* orthorhombic Ba$_{2}$BiFeS$_{5}$ [Pnma]: B3LYP Debye temp. 206 K
* orthorhombic RbY(TeO$_{3}$)$_{2}$ [Pnma]: revPBE+D3 volume per atom 18 Å^3/atom [lab value: volume 17.90 Å³/atom (298 K, diffraction)]
* rhombohedral Be$_{2}$SiO$_{4}$ [R$\bar{3}$]: r²SCAN+D3 ΔE$_{f}$ -3.0 eV atom⁻¹ [lab value: formation enthalpy -2143.1 kJ/mol (phenakite, 298 K)]
* FeCr2O4 [Fd-3m]: BLYP ΔE$_{f}$ -1.9 eV atom⁻¹ [lab value: formation enthalpy -1460 kJ/mol (chromite, 298.15 K)]
* L12 ZrRh$_{3}$: LAK P-wave velocity 5.65 km s⁻¹, transverse sound velocity 3.15 km s⁻¹, Debye temp. 412 K [lab value: Debye temperature 436 K (calorimetric)]
* Gd3Ga5O12 [Ia-3d]: optB86b-vdW calculated bandgap 3.3 eV [lab value: band gap 5.66 eV (single crystal, spectroscopic ellipsometry and transmittance)]
* orthorhombic RbSb [P2$_{1}$2$_{1}$2$_{1}$]: r2SCAN calculated minimum vertical gap between the valence and conduction bands 0.82 eV [lab value: band gap 0.88 eV]
* wakefieldite (CeVO$_{4}$): rVV10 volume per atom 15 Å^3/atom [lab value: volume 14.83 Å³/atom (diffraction)]
* chalcopyrite AgFeSe$_{2}$: PBEsol ΔE$_{f}$ -0.1 eV atom⁻¹
* wurtzite CdS [P63mc]: OFR2 polycrystalline shear modulus G 16.2 GPa, Young's modulus of a randomly oriented polycrystal 44.6 GPa, isotropic transverse contraction ratio 0.379, single-crystal elastic constant C11 85.0 GPa, single-crystal elastic constant C12 53.8 GPa, single-crystal elastic constant C13 46.0 GPa [lab value: shear modulus 15 GPa (hexagonal, 293 K, polycrystal average from single-crystal data), Young's modulus 45 GPa, Poisson's ratio 0.38, C11 84.32 GPa (quoted from Bolef et al.), C12 54.6 GPa (hexagonal, single crystal, 298 K), C13 47.9 GPa]
* orthorhombic CsGdZnTe$_{3}$ [Cmcm]: PBEsol volume per atom 35 Å^3/atom [lab value: volume 35.98 Å³/atom (153 K, diffraction)]
* Li2In2SiSe6 [Cc], on the r2SCAN+rVV10 structure: HSE06 calculated bandgap 2.5 eV [lab value: band gap 2.54 eV (powder)]
* NaAlGe [P4/nmm]: AM05 volume per atom 21 Å^3/atom [lab value: volume 21.46 Å³/atom (diffraction)]
* rhombohedral Sc$_{3}$CrO$_{6}$ [R$\bar{3}$]: RPBE Cr spin moment 2.43 μB
* A15 Cr$_{3}$Si: r²SCANh volume per atom 14 Å^3/atom [lab value: volume 11.81 Å³/atom (diffraction)]
* beta-UO$_{3}$ [P2$_{1}$]: r²SCAN0 calculated minimum vertical gap between the valence and conduction bands 4.35 eV [lab value: band gap 2.17 eV (experimental value quoted from Idriss)]